Lattice constant c, by material and method

RhTe6Cl3 (R-3c): experiment: 9.677 Å (single crystal, 293 K, single-crystal X-ray diffraction) | calculated: r2SCAN+D3(BJ) 9.704 Å
ScTe (P63/mmc): experiment: 13.602 Å (293 K, diffraction) | calculated: DFT (PBEsol) 13.64 Å; r2SCAN meta-GGA 13.75 Å
Li2IrSi3 (P63/mmc): experiment: 7.84 Å (293 K, synchrotron powder X-ray diffraction) | calculated: r2SCAN meta-GGA 7.869 Å
Nb3B2 (P4/mbm): experiment: 3.28 Å (tetragonal); 3.281 Å (U3Si2 type) | calculated: r2SCAN meta-GGA 3.294 Å; DFT (PBEsol) 3.267 Å; DFT (PBE) 3.297 Å
EuAgBi (P63/mmc): experiment: 8.139 Å (diffraction) | calculated: DFT (PBEsol) 7.768 Å
2H-SiC (P63mc): experiment: 5.039 Å (α, wurtzite); 5.058 Å (2H); 5.048 Å (wurtzite, 298 K); 5.05 Å (2H (wurtzite)) | calculated: r2SCAN meta-GGA 5.047 Å; DFT-LDA 5.016 Å; DFT (PBEsol) 5.05 Å; DFT (PBE) 5.074 Å; HSE06 hybrid DFT 5.036 Å
LiBa5Nb4O15 (R-3m): experiment: 35.675 Å (298 K, diffraction) | calculated: r2SCAN meta-GGA 35.75 Å
Th2BiN2 (I4/mmm): experiment: 13.62 Å (X-ray diffraction) | calculated: r2SCAN meta-GGA 14.14 Å
Ta2CrO6 (P42/mnm): experiment: 9.305 Å (diffraction) | calculated: PBE+U 9.43 Å
Pb2Bi2Se5 (P-3m1): experiment: 16.42 Å (Pb2Bi2Se5 type) | calculated: r2SCAN+rVV10 16.88 Å; rev-vdW-DF2 16.76 Å
BaNi2P2 (I4/mmm): experiment: 11.82 Å | calculated: DFT (PBEsol) 11.85 Å; DFT (PBE) 11.96 Å; r2SCAN meta-GGA 12.01 Å
CsMnF4 (P4/n): experiment: 6.307 Å (24.3 K); 6.638 Å (293 K, diffraction) | calculated: r2SCAN meta-GGA 6.332 Å; PBE+U 6.476 Å; HSE06 hybrid DFT 6.409 Å